Simulation summary

the wurtzite gallium monophosphide(11-20) surface (P6_3mc, #186) (3.8-Å-thick slab) was studied in PBE+D3(BJ) (remark: doubtful: it includes the strain energy of another functional's geometry), where its surface energy γ equals 0.8 J/m^2. As measured, GaP (zinc-blende, F-43m) has a surface energy of 1.9 J/m² ((110) face). lanthanum zirconium oxide (Fd-3m, #227) was studied in SevenNet-0+D3(BJ) (machine-learned potential), where its formation energy per atom equals -3.6 eV/atom. In experiments on La2Zr2O7 (Fd-3m), the formation enthalpy is -4102 kJ/mol, or -3.865 eV/atom (powder, 298 K, high-temperature oxide melt drop solution calorimetry). Within B3LYP, the point defect Pb_Tl (next to 6 Br) in Tl3ClBr2 (P-6m2, #187) ((0001) biaxial strain ε∥ = -2.4% (ordered-cell indexing), 1 of 12 sublattice sites) is found to have a computed occupied-unoccupied gap of 0.000 eV. Within PET-OMat-S (machine-learned potential), the point defect As_Ge (site 4 of 4) in Ge4Si (C2/m, #12) (1 out of 24) is found to have a substitution energy E_sub of 0.2 eV. Within DFT (PBE), the Co2GeSi(001) surface (P2_1, #4) (13.6-Å-thick slab) is found to have a surface energy γ of 1.8 J/m^2. Within DFT (PBEsol), the wurtzite zinc monosulfide(10-10) surface (16.4-Å-thick slab) is found to have an average nearest-neighbor distance ⟨dNN⟩ of 2.287 Å, a slab thickness between the outermost nuclei of 14.54 Å and a minimum distance between any two atoms of 2.197 Å. Within rVV10, a sheet of NbWTe4 (Cm) (2 layers) is found to have a workfunction of 5.1 eV. Within DFT (PBEsol), the γ-molybdenum monocarbide(11-20) surface (8.8-Å-thick slab) (remark: doubtful: it includes the strain energy of another functional's geometry) is found to have a surface energy γ of 3.7 J/m^2. Within rSCAN, Al2GaInO6 (Cm, #8) (remark: doubtful: it includes the strain energy of another functional's geometry) is found to have a mixing energy relative to GaAlO3 and InAlO3 in the Cm structure of -24.69 meV atom⁻¹. PtSnSe4 (P2/m, #10) was studied in rVV10, where its formation energy per atom equals -0.3 eV/atom. Within DFT (PBEsol), Hg6Mg2SeSTe6 (R3m, #160) is found to have a calculated density of 6.881 g/cm³, an average nearest-neighbor distance ⟨dNN⟩ of 2.671 Å, a unit-cell edge length a of 8.959 Å, a c lattice constant of 22.17 Å and a mean shortest distance from Mg to any other atom of 2.504 Å. Within rev-vdW-DF2, the SnSi2Ge3(100) surface (Pmn2_1, #31) (4.1 Å thick hydrogen-passivated film) (remark: doubtful: it includes the strain energy of another functional's geometry) is found to have an excess energy per unit surface area vs. the bulk and free H2 molecules of 0.380 J/m^2.